Computed values

| compound | space group | system | measured | theory | remark | result |
|---|---|---|---|---|---|---|
| NbPdSi | Pnma, #62 | (010) in-plane biaxial strain of +2.4%, no out-of-plane cell relaxation | - | MS-B86bl | - | N(E) within ~0.4 eV of EF 0.559 states/eV per atom |
| C12H10Cl2HgN2O4 | P-1, #2 | - | - | rVV10 | - | formation energy -0.42 eV/atom |
| CeGd2In3 | P4/mmm, #123 | - | - | PBEsol | - | total magnetic moment per atom 2.59 μ_B/atom |
| GeCl3F3Si | C2/m, #12 | at 3 GPa | - | LC-ωPBE | - | calculated E_gap 11.92 eV |
| lead iodide | Pnma, #62 | - | PbI2 (P-3m1): band gap = 2.5 eV (earlier measurements by other methods) | PBEsol+U | - | calculated Eg^dir 2.294 eV |
| FeCoPdNi | P2/m | - | - | SevenNet-l3i5 (machine-learned potential) | - | bulk modulus 194 GPa |
| SrCd2As2 | P-3m1, #164 | uniaxial strain ∥ [0001]: +0.8% | - | r2SCAN | - | lowest q = 0 optical phonon frequency ν_opt (minus sign if imaginary) 61.03 cm^-1 |
| Lu2AlNbO7 | Cm | - | - | r2SCAN | - | distance from aluminum to the closest atom in its first coordination shell 1.775 Å; first-shell Al bond distance (max.) 1.807 Å |
| CrInTe4 | P2/m, #10 | - | - | PBEsol | - | crystal density 6.897 g/cm3; average nearest-neighbor distance 2.701 Å; lattice parameter a 5.761 Å; b 3.842 Å; cell parameter along the c axis 7.431 Å; lattice angle β of the conventional cell 97.56 ° |
| AsAl3N2P2 | P3m1 | - | - | PET-OMat-S (machine-learned potential) | - | formation energy -0.45 eV/atom |
| A15 V3Au | - | +0.75% equibiaxial strain in (111) | unstrained V3Au (Pm-3m): volume = 15.57 Å³/atom (diffraction) | r2SCAN | - | atomic volume 14.3 Å³/atom |
| In2Al3N3P2 | R3m | -3% uniaxial strain along [0001] | - | r2SCAN | - | ⟨ε⊥⟩ 0.885 % |
| Ba2InGaO5 | Cm, #8 | +1% equibiaxial strain in (001) | - | r2SCAN | - | lattice parameter a 11.48 Å; b 4.271 Å; cell parameter along the c axis 6.230 Å; crystal density 6.104 g/cm3; average nearest-neighbor distance 2.102 Å; distance from gallium to the closest atom in its first coordination shell 1.829 Å |
| Au2GeSe3 | Cmc21 | +1.5% biaxial strain in the (100) plane, other dimensions held | - | HSE06+D3(BJ) | - | calculated E_gap 1.68 eV |
| Pr3Sn | Pm-3m, #221 | - | - | PBEsol+SOC | - | N(E) within ~0.2 eV of EF 5.716 states/eV per atom; largest local magnetic moment (spin contribution) 2.134 μ_B; maximum on-site orbital magnetic moment (absolute value) 1.486 μ_B |
| Nb2WVO8 | Cmmm | - | - | r2SCAN | not the ground state | bulk modulus 236 GPa |
| Mn2Ni3Ge | P63/mmc, #194 | - | - | HSE06 | - | total magnetic moment per atom 1.59 μ_B/atom |
| Mn2Ni4PtPd | Pmmm | +0.75% biaxial strain in the (001) plane | - | r2SCAN | - | atomic volume 12.6 Å³/atom |
| Cr3Fe2Co2 | Cm, #8 | - | - | PET-OMat-S (machine-learned potential) | without LO-TO splitting | top zone-centre optical mode 299 cm^-1 |
| CsK3S2 | P-4m2, #115 | - | - | r2SCAN | - | formation energy -1.23 eV/atom |
| SnSi4Ge5 | Imm2, #44 | sheared by +2.25% between the [100] and [001] axes | - | r2SCAN | - | average nearest-neighbor distance 2.423 Å; distance from tin to the closest atom in its first coordination shell 2.539 Å; first-shell Sn bond distance (max.) 2.564 Å |
| MoAg7 | I4/mmm, #139 | - | - | PBEsol+DMFT | not the ground state | largest lasting magnetic moment of any d shell in the paramagnetic regime 3.309 μ_B; largest instantaneous d-shell moment m_inst 3.560 μ_B |
| CePd2Zn3 | P6/mmm | - | - | r2SCAN | - | total magnetic moment per atom 0.20 μ_B/atom |
| Sr2Mg2SiGe | P4mm | - | - | r2SCAN | - | N(E) within ~0.4 eV of EF 0.081 states/eV per atom |
| CaYCu4 | F-43m, #216 | - | - | PBEsol | - | formation energy -0.11 eV/atom |
| Li2MgSi | F-43m | - | - | HSE06 | - | calculated E_gap 0.48 eV |
| molybdenum diarsenide | Cmc21, #36 | (001) in-plane biaxial strain of +2%, no out-of-plane cell relaxation | unstrained MoAs2 (C2/m): band gap = 0 eV (a metal, no gap) | AM05 | - | calculated E_gap 0.00 eV |
| U2BiN2 | I4/mmm, #139 | +1.6% equibiaxial strain in (001) | - | HSE06 | - | N(E) within ~0.2 eV of EF 0.480 states/eV per atom; degree of spin polarisation around EF 57.89 %; largest local magnetic moment (spin contribution) 1.407 μ_B |
| MgCd3Te4 | P-4m2, #115 | lattice parameters set to MgZn3Te4 values | - | PBEsol | - | electron effective mass 0.11 mₑ |
| phosphorus pentoxide | P63/mmc, #194 | - | - | r2SCAN+D3(BJ) | doubtful | directional harmonic mean hole mass ⟨1/mh*⟩⁻¹ 1.959 mₑ |
| krypton | Fm-3m, #225 | - | - | r2SCAN+D4+SOC | - | atomic volume 47.0 Å³/atom |
| Ba2RuPbS6 | P4/mmm, #123 | at 4 GPa | - | WC | doubtful | degree of spin polarisation around EF -43.24 % |